Calculated properties

Compound & Space group & Case & Functional & Remark & Result & experiment \\
\hline
delafossite ScCuO2 & R-3m, no. 166 & [0001] axis strained uniaxially by +1.2% & DFT (PBEsol) & - & mean atomic volume 13 Å^3/atom & unstrained ScCuO2 (R-3m): volume 12.75 Å³/atom (diffraction) \\
F2 Mg1 & Pa-3, no. 205 & - & HSEsol & - & calculated lowest direct band-gap energy E_dir 9.178 eV & F2 Mg1 (P42/mnm): optical gap 11.8 eV (single crystal, approximate one-photon absorption edge) \\
As1 B1 In1 P1 & P3m1, no. 156 & - & DFT (LDA) & - & DOS near EF (about ±0.2 eV) 0.080 states/eV per atom & - \\
Se5 Ta1 V1 & Pm, no. 6 & - & DFT (r2SCAN) & - & calculated lowest direct band-gap energy E_dir 0.635 eV & - \\
Mo1 Nb1 Se8 W2 & Pmm2, no. 25 & [001] axis strained uniaxially by -1% & rev-vdW-DF2 & - & mean atomic volume 21 Å^3/atom & - \\
ordered Hf0.5Ti0.5MoO4 & P2/m, no. 10 & [001] axis strained uniaxially by +0.5% & SevenNet-l3i5 (machine-learned potential) & - & strain energy per atom 0.100 meV per atom; tension-positive uniaxial stress 0.524 GPa & - \\
ordered Hf0.25Zr0.25Ti0.5Si0.5Ge0.5 & Pm, no. 6 & under biaxial strain of -1% in the (100) plane & DFT (r2SCAN) & - & DOS near EF (about ±0.4 eV) 0.342 states/eV per atom; strain energy per atom 2.900 meV per atom; ⟨σ∥⟩ (tension positive) -2.725 GPa & - \\
ordered Hg0.5Zn0.5S0.5Se0.5 & R3m, no. 160 & under biaxial strain of +2% in the (0001) plane & DFT (LDA) & - & lowest Γ-point phonon frequency excluding acoustic modes (imaginary reported as negative) 33.26 cm-1 & - \\
GeS & R3m & - & rev-vdW-DF2 & - & density 4.251 g cm⁻³; average nearest-neighbour interatomic distance 2.559 Å; a 3.798 Å; unit-cell edge length c 9.821 Å; minimum Ge–neighbor distance d_min 2.559 Å & GeS (amorphous): density 3.31 g/cm³ (red-brown form, specific gravity) \\
HgSiNP & P3m1 & -0.75% uniaxial strain along [11-20] & DFT (PBE) & - & mean atomic volume 18 Å^3/atom & - \\
Al6PAs3Sb2 & Pmm2 & -2.4% uniaxial strain along [010] & DFT (LDA) & - & d_max from Al to its first coordination shell 2.603 Å; mean lateral strain ε_lat 0.638 % & - \\
Cu2 S3 Se1 Sn1 Zn1 & P1, no. 1 & [010] axis strained uniaxially by +1.2% & DFT (r2SCAN) & - & a 5.453 Å; lattice constant b 5.553 Å; unit-cell edge length c 6.696 Å; density 4.888 g cm⁻³; average nearest-neighbour interatomic distance 2.338 Å; shortest center-to-vertex distance in the Zn coordination polyhedron 2.341 Å & - \\
ordered W0.5Mo0.5Se2 & - & ultrathin sheet, uniaxial Δa/a0 = +0.75%, with a the shortest lattice vector & DFT (PBEsol) & doubtful & average electron effective mass 0.47 mₑ & - \\
Pb2 Si1 & Imm2, no. 44 & - & DFT (LDA) & - & mean atomic volume 33 Å^3/atom & - \\
Co4 In2 La3 Sn2 & Immm, no. 71 & - & DFT (PBE) & - & highest spin magnetic moment among all atomic sites 1.450 Bohr magnetons & - \\
O6 Sb1 Sn2 V1 & Pmm2, no. 25 & - & DFT (PBEsol) & - & mean atomic volume 14 Å^3/atom & - \\
Be & P6_3/mmc, no. 194 & - & DFT (PBE) & - & DOS near EF (about ±0.2 eV) 0.059 states/eV per atom; Drude plasma energy ħω_p averaged over directions 5.655 eV; intraband plasma frequency ωp (E ∥ ab) 6.056 eV; Drude plasma frequency for light polarized along c 4.752 eV; ρ0λ averaged over transport directions 19.41 10⁻¹⁶ Ω m²; (ρλ)_ab 17.31 10⁻¹⁶ Ω m² & - \\
Al4 Nb1 Ti1 & Amm2, no. 38 & - & DFT (r2SCAN) & doubtful: it includes the strain energy of another functional's geometry & formation energy -0.4 eV per atom & - \\
F5 P1 & P6_3/mmc, no. 194 & strained +4.5% in shear between [1-100] and [0001] & HSE06@PBE & - & calculated energy band gap 10.1 eV & - \\
ordered LiTa0.5Nb0.5O3 & C2/c, no. 15 & - & DFT (PBEsol) & - & density 5.343 g cm⁻³; average nearest-neighbour interatomic distance 1.978 Å; a 5.041 Å; lattice constant b 9.597 Å; unit-cell edge length c 10.09 Å; angle β between the conventional lattice vectors a and c 102.3 degrees & - \\
Al1 I2 Pd4 Ru1 & - & ultrathin sheet & DFT (PBE) & - & a 3.965 Å; average nearest-neighbour interatomic distance 2.727 Å; thickness between the outermost atoms 7.691 Å; shortest center-to-vertex distance in the Ru coordination polyhedron 2.692 Å; d_max from Ru to its first coordination shell 2.804 Å & - \\
Bi1 Sb1 Se1 Te2 & R3m, no. 160 & under biaxial strain of +1.2% in the (0001) plane & PBE0@PBE & doubtful: the step to a band edge, which was taken from another method's bands, may not hold here & calculated lowest direct band-gap energy E_dir 0.315 eV & - \\
Ge1 O8 Si2 Zr1 & P3m1, no. 156 & - & SCAN & - & calculated energy band gap 4.7 eV & - \\
Al2 Co1 Ru1 & P2_1, no. 4 & - & DFT (LDA) & - & DOS near EF (about ±0.2 eV) 0.785 states/eV per atom & - \\
tetragonal K2SnBr6 & - & - & PET-OMAD-S (machine-learned potential) & - & formation energy -1.3 eV per atom & K2SnBr6 (phase not stated): formation enthalpy -1218 kJ/mol (298 K) \\
Ag3 Cu3 Sb1 Sn1 & Pmm2, no. 25 & - & DFT (PBEsol) & - & a 4.460 Å; lattice constant b 5.796 Å; unit-cell edge length c 5.074 Å; density 9.556 g cm⁻³; average nearest-neighbour interatomic distance 2.759 Å & - \\
ordered Sc0.5Ga0.5N & P3m1, no. 156 & under biaxial strain of +1% in the (11-20) plane & DFT (PBE) & - & lowest Γ-point phonon frequency excluding acoustic modes (imaginary reported as negative) 141.0 cm-1; ⟨ε∞⟩ 6.634; orientationally averaged refractive index in the long-wavelength limit 2.576 & - \\
C1 Li6 S1 & P-6m2, no. 187 & - & MACE-MPA-0 (machine-learned potential) & without LO-TO splitting & ω_max(Γ) 502 cm-1 & - \\
ordered K0.5Na0.5TaO3 & P4/mmm, no. 123 & +2.4% biaxial strain in (110), no Poisson relaxation & DFT (PBEsol) & - & calculated lowest direct band-gap energy E_dir 2.123 eV & - \\
Cu2 Ir1 & P-3m1, no. 164 & under biaxial strain of -1.5% in the (0001) plane & DFT (PBE) & - & calculated energy band gap 0.0 eV & - \\
sulvanite-type Cu3NbSe4 & - & - & PBE+D3(BJ)-ATM & - & mean atomic volume 22 Å^3/atom & - \\
Ca1 Mg2 Sb2 & P-3m1, no. 164 & [11-20] axis strained uniaxially by -0.5% & PET-OMAD-S+D3(BJ) (machine-learned potential) & - & mean atomic volume 26 Å^3/atom & unstrained Ca1 Mg2 Sb2 (P-3m1): volume 28.51 Å³/atom (diffraction) \\